First-principles data

Compound & Symmetry & System & Theory & Remark & Result & measured \\
\hline
In2SnI4 & C2/m & - & HSE & - & calculated smallest valence-to-conduction band gap at the same k-point 2.147 eV & - \\
GdC2 & C2/c & - & HSE12s & - & average volume per atom 14.7 A^3/atom & - \\
Ni5CuGa4 & P4/mmm & - & GGA-PBEsol & - & density of electronic states g(E) within roughly 0.2 eV on either side of the Fermi level 0.471 states/eV per atom & - \\
PtTa2Te5Se & Cm & - & r2SCAN+rVV10 & - & average volume per atom 26.8 A^3/atom & - \\
Pd2CoSn & F-43m & - & HISS & - & calculated energy gap 0.00 eV & - \\
C10H4N2S2 & P-1 & at 4 GPa & rVV10 & without LO-TO splitting & maximum zone-center phonon frequency (no LO-TO splitting) 3169 cm⁻¹ & - \\
Sr2Cu2O5 & Pbam & uniaxial [001] strain of -2% & r²SCAN & - & average volume per atom 12.2 A^3/atom & - \\
VO2 & Cmcm & +0.75% biaxial strain in the (001) plane & r²SCAN & doubtful: the run may have ended in a false, metastable or unconverged electronic or spin state & lattice parameter c 6.101 Å; theoretical density 3.829 g/cm3; ⟨d_NN⟩ 1.764 Å; shortest V–neighbor distance in the first coordination shell 1.677 Å; distance from V to its farthest first-shell neighbor 2.029 Å; strain perpendicular to the (001) plane -1.121 % & unstrained VO2 (P21/c): density 4.65 g/cm³ (specific gravity) \\
ErSc2Ga4 & I4/mmm & - & GGA-PBEsol & - & total magnetic moment per atom 0.35 μ_B/atom & - \\
AlCo3 & Pm-3m & - & GGA-PBEsol & - & a 3.529 Å & - \\
CoPt4 & R-3m & parallel spin configuration & PBEsol+SOC & - & maximum atom-resolved spin moment 1.901 μB; maximum absolute m_orb over all atomic sites 0.053 μB & - \\
ZrSeTe & P2/m & - & DFT-LDA & doubtful: it includes the strain energy of another functional's geometry & E − E(C2/m ordering) 4.993 meV/atom & - \\
Li2MgCdSb2 & P-4m2 & - & MACE-MPA-0+D3(BJ) (machine-learned potential) & - & Hill shear modulus 19.22 GPa; Young's modulus E in the Hill approximation 50.68 GPa; elastic stiffness constant C11 77.48 GPa; elastic stiffness constant C12 24.27 GPa; elastic stiffness constant C13 38.43 GPa; elastic stiffness constant C33 62.42 GPa & - \\
C11H17NO3 & P1 & under an applied pressure of 4 GPa & HSE06+D3(BJ) & doubtful: the cell isn't fully relaxed & average volume per atom 6.9 A^3/atom & C11H17NO3 (P1) at ambient pressure: volume 8.79 Å³/atom (150 K, diffraction) \\
ZrTa3Pt2Ge4 & P1 & P1 order with 50% unlike pairs & r²SCAN & - & average volume per atom 16.9 A^3/atom & - \\
KAlSiO4 & I-4 & under biaxial strain of -1.5% in the (001) plane, other dimensions fixed & mBJ & - & energy at which optical absorption first reaches 10 per micrometre 9.581 eV; optical reflectivity at a wavelength of 589 nm 2.998 %; refractive index at a wavelength of 589 nm 1.419; imaginary refractive index (589 nm) 0.000; refractive index at a wavelength of 193 nm 1.493; imaginary refractive index (193 nm) 0.000 & unstrained KAlSiO4 (kaliophilite): refractive index 1.532 (at 589 nm, single tabulated index) \\
MoAu3Te4 & P-43m & - & HSE & - & total magnetic moment per atom 0.12 μ_B/atom & - \\
SnF4 & C2/c & under an applied pressure of 1 GPa & rVV10 & doubtful & reciprocal of the direction-averaged inverse hole effective mass 2.552 m_0 & - \\
ordered ScTe0.75Se0.25 & Cmmm & - & rVV10 & - & density of electronic states g(E) within roughly 0.2 eV on either side of the Fermi level 0.693 states/eV per atom & - \\
rock-salt TlCl & - & under biaxial strain of +2% in the (110) plane, other dimensions fixed & HSE & - & calculated energy gap 3.43 eV & unstrained TlCl (Pm-3m): band gap 3.22 eV (indirect) \\
Hg2CdSeTe2 & P3m1 & with the lattice vectors of Hg2ZnSeTe2 & PBE0 & - & calculated energy gap 0.84 eV & - \\
RbVBr6 & F-43m & +3% uniaxial strain along [001] & r²SCAN & - & calculated energy gap 0.40 eV & - \\
MgIn2Te4 & Ama2 & - & GGA-PBEsol & - & calculated smallest valence-to-conduction band gap at the same k-point 0.513 eV & - \\
Ag2SbGaTe4 & C2 & - & HSE & doubtful & effective mass of electrons 0.36 m_0 & - \\
Ba2PtNiSb2 & P-6m2 & - & HSE & - & average volume per atom 29.1 A^3/atom & - \\
Eu3RhB4 & Immm & - & PBE+U & - & a 4.920 Å; lattice constant b 5.399 Å; lattice parameter c 11.65 Å & - \\
Cs3KRb2S6 & Imm2 & - & GGA-PBEsol & - & average volume per atom 38.2 A^3/atom & - \\
InSiTe3 & - & two-dimensional structure, ε_biax = -1.5% in plane & TASK & - & reciprocal of the direction-averaged inverse hole effective mass 0.349 m_0 & - \\
SrAuO2 & Cmmm & - & MACE-MPA-0 (machine-learned potential) & - & bulk modulus B 86 GPa & - \\
ScAuSn & P6_3/mmc & - & PET-MAD-S 1.6 (machine-learned potential) & - & ΔE_f -0.61 eV per atom & - \\
ZnSnAs2 & Ama2 & - & r2SCAN0 & doubtful: it includes the strain energy of another functional's geometry & E − E(I-42d ordering) 31.20 meV/atom & - \\
TiNi5 & Cmmm & +1.5% biaxial strain in the (001) plane, other dimensions held & r²SCAN & - & density of electronic states g(E) within roughly 0.2 eV on either side of the Fermi level 1.079 states/eV per atom; strain energy per atom 7.086 meV/atom; average in-plane stress (tensile positive) 6.506 GPa & - \\